Computed values

Q: What does DFT-r2SCAN give for MgCd₂Se₃ (Imm2, No. 44)?
A: The formation energy is -1.00 eV/atom.

Q: What does PBEsol, with the gap widened to HSE06's give for CsErTe₂ (P6₃/mmc, No. 194) (remark: 4f levels left out)?
A: The electronic permittivity with the gap widened to HSE06's is 6.2 and the static permittivity with the gap widened to HSE06's is 14.7.

Q: What does r2SCAN+U give for Pr₂CuFeO₆ (P2₁/c, No. 14)?
A: The bulk modulus is 170 GPa.

Q: What does DFT-HSE06 give for Ac₂MnO₅ (Pnma, No. 62)?
A: The calculated least direct gap is 4.00 eV.

Q: What does DFT-r2SCAN give for CuAu-ordered CuInS₂?
A: The density is 4.75 g/cm³, the energy above competing phases is -42 meV/atom and the cohesive energy is 3.68 eV/atom.
Measurements on CuInS2 (chalcopyrite, I-42d) find a density of 4.75 g/cm³.

Q: What does r2SCAN+rVV10 give for La₃InTe₆ (P2₁2₁2, No. 18)?
A: The density is 6.46 g/cm³, the energy above competing phases is 6 meV/atom and the cohesive energy is 4.55 eV/atom.

Task: estimate the Boltzmann equation in r2SCAN+U result for quadruple perovskite YCu₃Mn₄O₁₂ (remark: without scattering by electrons or spins; metallic, and in good metals electrons carry most of the heat; the lattice part leaves out scattering by electrons, so may be too high).
Answer: ratio of the best direction's lattice thermal conductivity to the worst's at 300 K by the Boltzmann equation in r2SCAN+U 1.00, lattice thermal conductivity in its worst direction at 300 K by the Boltzmann equation in r2SCAN+U 10.24 W/(m K) and mean lattice thermal conductivity in r2SCAN+U at 300 K 10.24 W/(m K)

Q: What does r2SCAN+rVV10, for the best-conducting or the mean polarisation give for Sc₄TeS₂ (R3̄m, No. 166) (remark: above a zero of ε1 at 0.39 eV that is too damped to count)?
A: The energy of the lowest plasmon for the best-conducting or the mean polarisation is 17.78 eV.

Q: What does DFT-r2SCAN give for Cu₂ZnSiSeS₃ (Cm, No. 8)?
A: The lattice thermal conductivity in its best direction at 300 K by the Boltzmann equation in r2SCAN is 7.36 W/(m K).

Task: estimate the r2SCAN+rVV10, from the optical spectrum result for NaCl-type PaC.
Answer: plasma energy of the free electrons 5.76 eV

Q: What does r2SCAN, from the Fermi surface give for Mg₂Cu₃Ge (P6₃/mmc, No. 194)?
A: The mean plasma frequency is 5.22 eV.

Task: estimate the DFT-r2SCAN result for MgCr₂B₆ (Immm, No. 71).
Answer: shear modulus 135 GPa and Young's modulus 321 GPa

Task: estimate the r2SCAN, with independent particles result for K2Ba2Pt (R-3m).
Answer: film's extinction coefficient k at 193 nm 0.48 and film's refractive index n at 193 nm 0.94

Task: estimate the Boltzmann equation in r2SCAN result for La₃GaTe₂ (Fddd, No. 70) (remark: without scattering by electrons; metallic, and in good metals electrons carry most of the heat; the lattice part leaves out scattering by electrons, so may be too high).
Answer: ratio of the best direction's lattice thermal conductivity to the worst's at 300 K by the Boltzmann equation in r2SCAN 1.23, lattice thermal conductivity in its worst direction at 300 K by the Boltzmann equation in r2SCAN 7.47 W/(m K) and mean lattice thermal conductivity in r2SCAN at 300 K 8.48 W/(m K)

Q: What does DFT-r2SCAN give for LuMn₆AlGe₅ (P6̄m2, No. 187)?
A: The density is 7.61 g/cm³, the energy above competing phases is 50 meV/atom, the cohesive energy is 3.86 eV/atom and the states at Fermi level is 0.44 per eV per atom.

Task: estimate the DFT-r2SCAN result for Pt₃SnBi₂ (Cmcm, No. 63).
Answer: density 14.02 g/cm³, energy above competing phases 16 meV/atom, cohesive energy 4.52 eV/atom and states at Fermi level 0.42 per eV per atom

Task: estimate the strained cells' levels (r2SCAN, without spin-orbit coupling) result for ordered ZnGeAs₀.₅P₁.₅ (C2, No. 5).
Answer: electrons' deformation potential 3.7 eV

Task: estimate the DFT-r2SCAN result for SrIn2O4 (Pnma).
Answer: lattice thermal conductivity along a at 300 K by the Boltzmann equation in r2SCAN 5.64 W/(m K), lattice thermal conductivity along b at 300 K by the Boltzmann equation in r2SCAN 10.52 W/(m K), lattice thermal conductivity along c at 300 K by the Boltzmann equation in r2SCAN 5.18 W/(m K), free path beyond which half of the heat is carried at 300 K by the Boltzmann equation in r2SCAN 34.2 nm, mean lattice thermal conductivity with one isotope of each element at 300 K by the Boltzmann equation in r2SCAN 7.15 W/(m K) and share of the heat-carrying phonons' scattering that is by four-phonon collisions at 300 K by the Boltzmann equation in r2SCAN 4.4 %

Q: What does DFT-r2SCAN give for an ordered In₀.₅Al₀.₅O(0001) slab (R3̄m, No. 166)?
A: The work function is 3.88 eV.

Q: What does DFT-r2SCAN give for Sr2Pd4As3 (I-4m2)?
A: The London penetration depth without defects in r2SCAN, with any correction for spin-orbit coupling is 68 nm, the coherence length without defects in r2SCAN, with any correction for spin-orbit coupling is 1959 nm, the product of λ and the phonons' mean square energy in r2SCAN, with any correction for spin-orbit coupling is 79 meV², the logarithmic mean energy of the phonons that couple in r2SCAN, with any correction for spin-orbit coupling is 10.9 meV and the depairing current density without defects is 1.11 MA/cm².

Q: What does DFT-HSE06 give for CaV₂O₆ (C2/m, No. 12)?
A: The lattice thermal conductivity in its best direction at 300 K by the Boltzmann equation in HSE06 is 5.83 W/(m K).

Q: What does Boltzmann equation in PET-OMat, on a structure that the potential relaxed and DFT didn't give for Sc₂IrO₆ (P4₂/mnm, No. 136) (temperature: 300) (remark: without scattering by spins)?
A: The lattice thermal conductivity along b at 300 K by the Boltzmann equation in a learned potential is 10.51 W/(m K) and the lattice thermal conductivity along c at 300 K by the Boltzmann equation in a learned potential is 11.51 W/(m K).

Task: estimate the DFT-HSE06 result for Mg₃Al₂N₄ (C2/c, No. 15).
Answer: calculated band gap 4.10 eV

Q: What does DFT-r2SCAN give for Ca₄RuN₄ (P1̄, No. 2)?
A: The volume is 15.2 Å³/atom.

Task: estimate the Boltzmann equation in the hybrid HSE06 result for RaY₂NiO₅ (Immm, No. 71) (remark: without scattering by spins).
Answer: ratio of the lattice thermal conductivity in HSE06 at 300 K in the best direction to that in the worst 1.51, lattice thermal conductivity in HSE06 at 300 K in the worst direction 2.69 W/(m K) and mean lattice thermal conductivity at 300 K by the Boltzmann equation in HSE06 3.39 W/(m K)

Q: What does DFT-r2SCAN give for CaMg₂Bi₂ (P3̄m1, No. 164)?
A: The formation energy is -0.70 eV/atom.

Q: What does DFT-r2SCAN give for Eu2AsI (R-3m)?
A: The density is 6.30 g/cm³, the energy above competing phases is -50 meV/atom and the cohesive energy is 3.79 eV/atom.

Q: What does HSE06 with spin-orbit coupling give for SiSe (Pnma, No. 62)?
A: The excess of the least direct gap over the band gap by HSE06 with spin-orbit coupling is 0.41 eV and the narrowing of HSE06's band gap by spin-orbit coupling is 0.01 eV.

Task: estimate the AMSET without the carriers' screening of phonons (r2SCAN's bands fitted to HSE06's, with spin-orbit coupling) result for Cu2CdSiTe2S2 (C2).
Answer: peak power factor with electrons at 600 K by AMSET along the best axis 9.0 μW/(cm K²), conductivity with 10¹⁹ electrons per cm³ at 600 K by AMSET 193 S/cm and mobility with 10¹⁹ electrons per cm³ at 600 K by AMSET 120 cm²/(V s)

Task: estimate the DFT-HSE06 result for BaTi₂O₅ (C2, No. 5).
Answer: calculated band gap 3.80 eV
Experimentally, BaTi2O5 (C2) has an optical gap of 3.4 eV (roughly, at an unstated temperature, from the optical absorption edge, on a single crystal).

Q: What does DFT-r2SCAN give for ScFeAl (Cmcm, No. 63)?
A: The shear modulus is 68 GPa and the Young's modulus is 166 GPa.

Q: What does Boltzmann equation in the hybrid HSE06 give for Ni2GeO4 (Fd-3m)?
A: The mean width of the phonons, as a share of their frequency, in HSE06 at 300 K is 1.1 %.